| Crystal | Space group | System | Method | Remark | Result |
|---|---|---|---|---|---|
| Al2Mo2O8(AsO4) | C2/c, no. 15 | (100) face, on: anion | r²SCAN+U | - | ΔE_H* (anion site) -2.51 eV |
| Cd3SnSF6 | R3m, no. 160 | - | r²SCAN+rVV10 | - | crystal density 6.04 g/cm^3; cohesive energy 3.57 eV atom⁻¹ |
| wurtzite-derived Zn2PN3 | - | - | r2SCAN meta-GGA | - | magnetic moment 0.0 μB/atom |
| A15 Zr3Sn | - | O interstitial | r2SCAN meta-GGA | - | O–host binding energy for a single guest atom 4.84 eV; V(host + one O atom) − V(host) 11.1 Å^3; change in total magnetic moment of the cell on adding one O atom -1.3 μ_B |
| Ba5Sn3O | I4/mcm, no. 140 | - | r²SCAN+rVV10 | - | magnetic moment 0.2 μB/atom |
| Rb2CdZnH2Te2 | P2_1/m, no. 11 | - | an optimally tuned hybrid (PBE-based, with a spin-orbit correction) | - | calculated lowest direct band gap minus fundamental band gap from the optimally tuned hybrid 0.03 eV |
| Au2Ti4N3 | R-3m, no. 166 | treated as non-magnetic | r2SCAN meta-GGA | - | E_f -1.4 eV atom⁻¹ |
| K3GdSc2O6 | C2/m, no. 12 | - | an estimate of Ce³⁺'s light (r²SCAN+U ΔSCF and a learned potential's force constants, scaled to measurement) | - | est. Ce(III) 5d-to-4f transition energy in emission 1.79 eV |
| Pd2PtAl6 | P3m1, no. 156 | - | r2SCAN meta-GGA | - | shear modulus 53 GPa; Young's modulus E 138 GPa |
| Bi4AuTe3 | R-3m, no. 166 | - | r²SCAN+D4 | - | compression modulus 39 GPa |
| Zn8SbO9F3 | Imm2, no. 44 | - | HSE06 hybrid DFT | - | mean atomic volume 11 Å³ per atom |
| ScNbF7 | P4_2nm, no. 102 | - | BEEF-vdW | the magnetic order is undecided | magnetic moment 0.0 μB/atom |
| ScMo3 | P4/nmm, no. 129 | - | r2SCAN meta-GGA | - | E_f 0.0 eV atom⁻¹ |
| silver tantalate | R-3c, no. 167 | - | HSE06 hybrid DFT | - | calculated band gap 3.5 eV |
| LiBaAs | P6_3/mmc, no. 194 | - | HSE06 hybrid DFT | - | calculated band gap 1.5 eV |
| La3SmFe2Ga2O12 | R32, no. 155 | - | r2SCAN meta-GGA | 4f levels left out | calculated smallest direct gap 2.03 eV |